Computed values

PBE run on InCu2ScO4 (#164), uniaxially strained by +2% along [1-100] finished: CBM effective mass = 0.49 m0
PBE run on GaAlAs2 (#115), lattice parameters set to AlGaP2 values (remark: without LO-TO splitting) finished: highest phonon wavenumber at q = 0 (without LO–TO splitting) = 408 cm-1
PBE run on AlGaP2 (#8), +3% (010) biaxial strain finished: atomic volume = 22 Å³ per atom
LDA run on MoSTe (#156), +1% (0001) biaxial strain finished: mean density of states in a window of roughly ±0.4 eV centred on E_F = 0.113 states/eV per atom
PBE run on MoRu2HfO8 (#10) finished: mean density of states in a window of roughly ±0.4 eV centred on E_F = 0.724 states/eV per atom
PET-MAD-S 1.6 (machine-learned potential) run on MgCaSi (#62), -0.75% (001) biaxial strain finished: atomic volume = 23 Å³ per atom; vs observed: unstrained MgCaSi (Pnma): volume 22.93 Å³/atom (296 K, diffraction)
PET-MAD-S 1.6+D3(BJ) (machine-learned potential) run on demicheleite-(Br) (BiSBr) (#62), +1% (010) biaxial strain finished: atomic volume = 28 Å³ per atom; vs observed: unstrained BiSBr (Pnma): volume 26.00 Å³/atom (diffraction)
PBEsol run on face-centered tetragonal In (remark: doubtful) finished: Fermi velocity averaged over the Fermi surface = 14.49 10⁵ m/s
r²SCAN run on Zn4MgO5 (#160), under an applied pressure of 10 GPa finished: directionally averaged hole effective mass (harmonic mean) = 0.746 m0
PBE run on Ba3Ti2SnO9 (Cmmm) finished: directionally averaged hole effective mass (harmonic mean) = 1.132 m0
LDA run on HgPtSeTe (#123) finished: mean density of states in a window of roughly ±0.2 eV centred on E_F = 0.511 states/eV per atom, Fermi velocity averaged over the Fermi surface = 8.774 10⁵ m/s
PBEsol run on defect chalcopyrite In2ZnTe4 finished: atomic volume = 33 Å³ per atom
EAM (force field) run on Al2CuCo (#123), under an applied pressure of 4 GPa finished: atomic volume = 13 Å³ per atom
PBEsol run on Cd2STe (P3m1) (remark: doubtful) finished: C44 = 11.49 GPa, Poisson's ratio (Voigt–Reuss–Hill average) = 0.376, longitudinal sound velocity v_l (polycrystalline) = 3.475 km s⁻¹, aggregate shear-wave velocity V_S = 1.547 km s⁻¹, Debye characteristic temperature from elastic data = 168.6 K
SevenNet-0 (machine-learned potential) run on ZnNiNI (#160) (remark: without LO-TO splitting) finished: highest phonon wavenumber at q = 0 (without LO–TO splitting) = 310 cm-1
GFN1-xTB (tight binding) run on zinc-blende BN, -1% (001) biaxial strain finished: strain energy per atom = 3.162 meV/atom, average in-plane stress (σ_xx + σ_yy)/2 (tensile > 0) = -8.723 GPa
PBE+D3(BJ) run on 2H-WSe2, +1.2% (0001) biaxial strain finished: strain energy per atom = 3.944 meV/atom, average in-plane stress (σ_xx + σ_yy)/2 (tensile > 0) = 2.672 GPa
PBEsol run on WVC2 (#25), -4.5% (001) biaxial strain finished: atomic volume = 9 Å³ per atom
PBE run on GaN, uniaxially strained by -1% along [1-100] finished: strain energy per atom = 1.056 meV/atom, σ_uniaxial (tensile > 0) = -2.777 GPa
PBE+D3(BJ) run on HfZr3Se8 (P-3m1), +0.5% biaxial strain in the (0001) plane finished: atomic volume = 25 Å³ per atom
PBE+U run on CoMg2B2O6 (#58) finished: formation energy from the elements = -2.7 eV/atom
PW91 run on MoWTe4, two-dimensional crystal finished: EA = 3.9 eV
MACE-MPA-0 (machine-learned potential) run on Zn2HgMg3O6 (#156) (remark: without LO-TO splitting) finished: highest phonon wavenumber at q = 0 (without LO–TO splitting) = 555 cm-1
HSE06 run on cubic TiSrO3 (#221), starting symmetry: Pmmm finished: computed energy band gap = 3.3 eV; vs observed: band gap 3.2 eV (298 K)